DFT results

rutile titanium dioxide; r²SCAN0; isotropic shear modulus: 133 GPa; aggregate Young's modulus: 341 GPa; ν_iso: 0.280; stiffness matrix element C11: 324 GPa; stiffness matrix element C12: 216 GPa; stiffness matrix element C13: 182 GPa; vs observed: shear modulus 111.6 GPa (Hill average of measured elastic constants), Young's modulus 284.2 GPa (density 4250 kg/m3, read from graph), Poisson's ratio 0.28 (296 K, purity 99.6%, sample density 4.01 g/cm3), C11 273 GPa (rutile, single crystal, 293 K), C12 176 GPa (rutile, single crystal, 293 K), C13 146 GPa (rutile, 298 K)